| Formula | Symmetry | Case | Theory | Remark | Result | experimental value |
|---|---|---|---|---|---|---|
| rhombohedral ScInN2 | R-3m | (0001)-plane biaxial strain: -1.2% | DFT-PBEsol | - | frequency of the lowest Γ-point optical mode (negative values denote imaginary frequencies) 137.2 cm^-1 | - |
| monoclinic Sn2Ge3Si7 | Cm | ε_[001] = -1.5%, uniaxial | DFT (LDA) | - | N(E) within ~0.4 eV of EF 0.159 states/eV per atom | - |
| tetragonal Mn2NiF6 | P42/mnm | - | PBE+U | - | largest atomic spin magnetic moment 4.670 μ_B | - |
| trigonal KAgBr2 | P-3m1 | - | DFT-PBEsol | - | εs 8.2 | - |
| PdRu | P4/mmm | - | PET-OMat-S (machine-learned potential) | - | elastic tensor component C44 156.2 GPa; VRH Poisson's ratio 0.279; longitudinal sound speed in the polycrystalline material 5.616 km/s; polycrystalline transverse sound velocity 3.108 km/s; θD^el 423.4 K | - |
| W3MoSe8 | Imm2 | - | DFT-r2SCAN | doubtful | electron band mass 0.59 m₀ | - |
| monoclinic Cs6TiCrO7 | Pc | - | PBE+U | - | magnetization M 0.13 μB per atom | - |
| cubic Li3Ag | Fm-3m | +2.4% biaxial strain parallel to (001), zero out-of-plane strain | DFT-r2SCAN | without LO-TO splitting | highest Γ-point phonon frequency 347 cm^-1 | - |
| orthorhombic Ga2AlN3 | Immm | ε_[001] = +1%, uniaxial | optB88-vdW | - | calculated min. direct gap 1.163 eV | Ga2AlN3 (alloy, P63mc): band gap 4.09 eV (film, photoluminescence peak) |
| tetragonal Al2SbAs | P-4m2 | - | DFT-PBE | - | formation energy -0.30 eV atom⁻¹ | - |
| In2TeSe | - | sheet, +2% uniaxial strain in its plane, at right angles to a shortest lattice vector | DFT-HSE06 | - | calculated min. direct gap 1.831 eV | - |
| trigonal In3P2As | P3m1 | ordered P3m1 structure with 17% unlike-atom pairs | DFT-PBE | - | calculated bandgap 0.34 eV | - |